Simulation summary

Crystal	Symmetry	System	experimental value	Method	Calculated minimum direct band gap [eV]
Rb₂TaNbO₆	Pm, No. 6	in the unit cell of K₂TaNbO₆	-	SCAN	2.571
fluorite CaF₂	-	(111)-plane biaxial strain: +1%, cell clamped out of plane	unstrained CaF2 (Fm-3m): smallest direct gap = 12.1 eV (far-UV reflectance)	GW (G0W0@PBE)	11.12
CsKTeCl₆	F4̄3m, No. 216	[110] axis strained uniaxially by +1%	-	HSE06@PBE	3.660
Sc₂InAlO₆	R3, No. 146	(0001)-plane biaxial strain: +2%, cell clamped out of plane	-	mBJ	5.583